Calculations on Hf2SSe3 (P2/m, no. 10) with r2SCAN+D3(BJ) yield a calculated minimum direct energy gap of 1.067 eV. As measured, Hf2SSe3 (alloy, P-3m1) has a band gap of 1.35 eV (300 K, optical absorption edge).
With r2SCAN+D3(BJ), we obtain for Po6Bi5AsSe3 (Cm, no. 8) a heat of formation of -0.22 eV/atom.
With HSE12s, we obtain for the (010) surface of Cs2PdS2 (Immm) (7.4 Å film) an ionization potential (IP) of 4.10 eV.
Calculations on YScGa (100) (Pnma, no. 62) (7.6 Å film) with HSE06 hybrid DFT (remark: doubtful: it includes the strain energy of another functional's geometry) yield a surface energy σ of 1.35 J m⁻².
With r2SCAN+D3(BJ)-ATM, we obtain for YRh2Zn2 (101) (P4/mbm, no. 127) (11.2 Å film) a density of states within about 0.2 eV of the Fermi energy of 0.376 states/eV per atom.
With r2SCAN+D3(BJ)-ATM, we obtain for a neutral Ca-site vacancy (6-fold site) in Ca2Zn2As3 (P-1, no. 2) (28-atom cell) a calculated maximum gap around the Fermi energy of 0.649 eV and a calculated gap between the highest occupied and lowest unoccupied levels of 0.000 eV.
Calculations on BaPdZn2 (11-20) (R3m, no. 160) (6.6 Å film) with r2SCAN meta-GGA yield a density of states within about 0.2 eV of the Fermi energy of 0.539 states/eV per atom.
With DFT (PBEsol), we obtain for a neutral O-site vacancy (site 2 of 3) in KCr3O8 (P-1, no. 2) (36-atom cell) (remark: doubtful: it relaxed to a cell whose proportions differ from the given one's by over 8%) a total magnetization of the cell of 10.93 μB and a largest local spin magnetic moment μ_spin of 2.164 μB.